DFT results

Task: estimate the r²SCAN+D3(BJ) result for xenon(II) fluoride (XeF₂) [I4/mmm].
Answer: theoretical band-gap energy 3.20 eV

Task: estimate the PET-OMat-S (machine-learned potential) result for SrGeS₂ [Pm].
Answer: frequency of the lowest Γ-point optical mode (negative values denote imaginary frequencies) 87.82 cm⁻¹

Task: estimate the r2SCAN meta-GGA result for BiHfAl [P4/nmm].
Answer: frequency of the lowest Γ-point optical mode (negative values denote imaginary frequencies) 53.16 cm⁻¹

Q: What does HSE06 hybrid DFT give for Cu₂CaSi [P6₃/mmc]?
A: The mean atomic volume is 18.2 Å3/atom.

Q: What does DFT-LDA give for CaHfN2 [R-3m]?
A: The frequency of the lowest Γ-point optical mode (negative values denote imaginary frequencies) is 143.6 cm⁻¹.

Task: estimate the r2SCAN meta-GGA result for PdLa₃Ba [I4mm].
Answer: ρλ along the c-axis 22.50 10⁻¹⁶ Ω m²

Q: What does r2SCAN meta-GGA give for NbTi₄S₅Se₅ [P3m1] (remark: doubtful: it includes the strain energy of another functional's geometry)?
A: The heat of formation is -1.34 eV/atom.

Task: estimate the r²SCAN+rVV10 result for cubic perovskite strontium ferrate(IV) (+3% biaxial strain in the (110) plane).
Answer: net magnetic moment μ 0.80 μB per atom
In experiments on unstrained SrFeO3 (Pm-3m), the saturation moment per atom is 0.7 μB (in a saturating field, 4 K, pulsed-field magnetization along [111]).

Task: estimate the mBEEF result for Co₂BaO₆ [P3̄1m].
Answer: net magnetic moment μ 0.44 μB per atom

Q: What does DFT (PBEsol) give for NiHfSi [I4/mmm] (remark: doubtful)?
A: The EPC constant λ is 0.377.

Q: What does OFR2 give for Sn₂Ir₂Cd [P3̄m1] (+2% biaxial strain in the (0001) plane)?
A: The theoretical band-gap energy is 0.00 eV.

Q: What does r2SCAN meta-GGA give for elemental fluorine (F) [R3̄m]?
A: The theoretical min. direct gap is 3.426 eV.

Q: What does DFT (PBEsol) give for GaRbPH [P6₃mc]?
A: The frequency of the lowest Γ-point optical mode (negative values denote imaginary frequencies) is 59.18 cm⁻¹, the average electronic part of the relative permittivity is 6.600, the isotropically averaged refractive index n(λ → ∞) is 2.569 and the birefringence Δn (n_e − n_o) is -0.532.

Task: estimate the MACE-MPA-0 (machine-learned potential) result for Zn₂TaSb [I4̄m2].
Answer: compression modulus 141 GPa

Task: estimate the PET-OMAD-S (machine-learned potential) result for NbVGe₄ [C2/m].
Answer: compression modulus 139 GPa

Q: What does DFT (PBEsol) give for Fe₂LuSi₂ [I4/mmm]?
A: The mean atomic volume is 14.0 Å3/atom.

Task: estimate the r2SCAN meta-GGA result for Zn₄SSe₃ [P3m1] (-1% biaxial strain in the (0001) plane).
Answer: theoretical min. direct gap 1.968 eV

Q: What does r2SCAN meta-GGA give for Ba2SeSI2 [C2]?
A: The maximum phonon frequency at Γ (simulation cell) is 384.4 cm⁻¹ and the excess enthalpy over a mechanical mixture of C2/m BaSI and C2/m BaSeI is 8.651 meV/atom.

Task: estimate the SevenNet-l3i5 (machine-learned potential) result for YCuGa5 [P4/mmm].
Answer: single-crystal elastic constant C44 24.36 GPa, Hill-averaged Poisson ratio 0.370, polycrystalline longitudinal sound velocity 3.988 km s⁻¹, transverse sound velocity v_t of the polycrystalline aggregate 1.810 km s⁻¹ and elastic-constant Debye temperature T_D 230.9 K

Q: What does HSE06+D3 give for 2H-WSe2 [P63/mmc] (+2.25% shear strain between [1-100] and [11-20])?
A: The frequency of the lowest Γ-point optical mode (negative values denote imaginary frequencies) is 20.53 cm⁻¹.

Q: What does vdW-DF-cx give for CrLi₂OCl₅ [Cm] (remark: doubtful)?
A: The CBM effective mass is 4.98 mₑ.

Q: What does DFT (PBEsol) give for Al₃In₃P₅As [Cm]?
A: The polycrystalline longitudinal sound velocity is 5.590 km s⁻¹, the transverse sound velocity v_t of the polycrystalline aggregate is 3.047 km s⁻¹ and the elastic-constant Debye temperature T_D is 355.0 K.

Task: estimate the optB88-vdW result for Ni₄Co₄RuCu [P2/m].
Answer: DOS near E_F (about ±0.4 eV) 1.267 states/eV per atom, spin polarisation of the electronic states near the Fermi level -42.32 % and maximum atom-resolved spin moment 1.621 μB

Q: What does r2SCAN meta-GGA give for CdSr₂O₃ [Immm]?
A: The mean atomic volume is 15.7 Å3/atom.